Computed values

When a neutral O vacancy (next to 2 Hf) in Hf3ZrO8 (I-42m) (24-atom cell, from the pure elements) is calculated with DFT (PBEsol) (remark: doubtful), the formation energy E<sub>f</sub> is 6.26 eV.
When neutral Ta on the Zr site (TaZr) in C<sub>3</sub>Ta<sub>2</sub>Zr (P-3m1) (24-atom simulation cell) is calculated with DFT (PBE), the mean radial shift ⟨Δr⟩ of the defect's first neighbours (negative if inward) is -0.048 Å and the displacement d<sub>max</sub> of the most displaced host atom is 0.048 Å.
When ordered Na<sub>0.25</sub>Li<sub>0.75</sub>Cl (Pm-3m) is calculated with DFT (LDA), the bulk elastic modulus is 40 GPa.
We ran BLYP on an Ag-on-Pt substitution (AgPt) in HfPtSi (Pnma) (1/8 substitution) (remark: doubtful: it includes the strain energy of another functional's geometry) and found that its energy of substitution is 2.33 eV.
We ran DFT (PBEsol) on Br substituting for O (site 2 of 3) in SrLaAlO4 (I4mm) (1 in 20) (remark: doubtful) and found that its net spin magnetisation per cell is 0.105 μ_B and its largest single-site spin moment (m<sub>max</sub>) is 0.006 μ_B.
We ran PW91 on AlInN<sub>6</sub>Sc<sub>4</sub> (C2/m) (remark: doubtful: it includes the strain energy of another functional's geometry) and found that its ΔE<sub>mix</sub> vs. Immm Sc<sub>2</sub>InN<sub>3</sub> and Immm Sc<sub>2</sub>AlN<sub>3</sub> is 9.354 meV/atom.
When a CaF2-type nickel disilicide(111) slab (18.7-Å-thick slab) is calculated with DFT (PBEsol), the surface energy γ is 1.23 J m-2.
We ran r²SCAN+D3(BJ)-ATM on a (001) slab of stishovite (silicon(IV) oxide) (P4<sub>2</sub>/mnm) (6.7-Å-thick slab) and found that its electron affinity χ is 3.86 eV. Measurements on SiO2 (amorphous) find an electron affinity of 0.9 eV (300 K, approximate).
When AlGaInN<sub>3</sub> (Imm2) is calculated with LAK, the theoretical largest energy gap near the Fermi level is 1.956 eV and the theoretical ε(lowest unoccupied) − ε(highest occupied) is 1.956 eV.
We ran PBE+D3 on a wurtzite magnesium telluride(10-10) slab (15.8-Å-thick slab) and found that its theoretical energy gap is 2.48 eV. In the lab, bulk MgTe (β, wurtzite, P63mc) shows a band gap of 3.49 eV (direct).
We ran DFT (r2SCAN) on a neutral S vacancy defect (VS) in ordered PbS<sub>0.4</sub>Se<sub>0.6</sub> (C2/m) (30-atom simulation cell) and found that its mean radial shift ⟨Δr⟩ of the defect's first neighbours (negative if inward) is -0.024 Å and its displacement d<sub>max</sub> of the most displaced host atom is 0.087 Å.
We ran SevenNet-l3i5+D3(BJ) (machine-learned potential) on B<sub>2</sub>K<sub>3</sub>O<sub>12</sub>Ta<sub>3</sub> (P-62m) and found that its atomic volume is 13.3 Å3/atom. In the lab, it shows a volume of 13.02 Å³/atom (diffraction).
We ran DFT (PBEsol) on an AuGeSc(100) slab (P4/nmm) (7.1-Å-thick slab) and found that its density of states N(E) averaged over approximately E<sub>F</sub> ± 0.2 eV is 0.716 states/eV per atom.
We ran AM05 on ordered Bi<sub>2</sub>P<sub>2</sub>Te<sub>0.5</sub>S<sub>2.5</sub> (P2/m) and found that its formation energy is 0.10 eV/atom.
We ran DFT (PBE) on a neutral Cs vacancy defect (VCs) in α-caesium chloride (Pm-3m) (32-atom cell, Cl-rich growth conditions) (remark: doubtful: it includes the strain energy of another functional's geometry) and found that its formation energy E<sub>f</sub> is 0.40 eV.
When the (11-20) surface of InBP2 (P3m1) (3.7 Å film) is calculated with DFT (PBE), the ⟨d<sub>NN</sub>⟩ is 2.042 Å, the slab thickness d between the centres of the outermost atoms is 2.652 Å and the separation of the closest pair of atoms is 1.879 Å.
When a NiZr<sub>2</sub>(101) slab (I4/mcm) (8.0-Å-thick slab) is calculated with DFT (PBE), the electron work function is 2.89 eV.
We ran HSE06@PBE on a sheet of CaSnF2I2 (P4mm) (2 layers) (remark: doubtful) and found that its electron affinity χ is 3.39 eV.
When the (001) surface of Mn2Fe3 (C2/m) (13.3 Å film) is calculated with DFT (PBEsol), the surface energy γ is 3.06 J m-2.
We ran DFT (PBEsol) on HfGeSi4N8 (Pm) and found that its cell length a is 7.856 Å, its lattice constant b is 3.009 Å and its c-axis length is 7.879 Å.
When a sheet of BiAsSeTe2 (R3m) (3 layers) is calculated with optB86b-vdW, the theoretical energy gap is 0.31 eV.
We ran HSE06@PBE on a wurtzite zinc monoselenide(10-10) slab (P6<sub>3</sub>mc) (3.4-Å-thick slab) and found that its theoretical energy gap is 3.30 eV. Measurements on bulk ZnSe (wurtzite, P63mc) find a band gap of 2.8 eV (0 K, direct).
We ran HSE03 on a CIn<sub>2</sub>S(11-20) slab (P3m1) (5.7-Å-thick slab) and found that its electron affinity χ is 4.28 eV.
We ran SevenNet-0 (machine-learned potential) on AgW3 (Fm-3m) (remark: doubtful: the cell is unstable against strain in DFT) and found that its arithmetic mean of the Voigt and Reuss shear moduli is 24.24 GPa, its E<sub>VRH</sub> is 70.60 GPa, its ν<sub>VRH</sub> is 0.456, its v<sub>L</sub> (polycrystal) is 4.261 km s⁻¹, its transverse sound velocity v<sub>t</sub> of the polycrystalline aggregate is 1.208 km s⁻¹ and its Debye temperature Θ<sub>D</sub> from the average sound velocity is 161.2 K.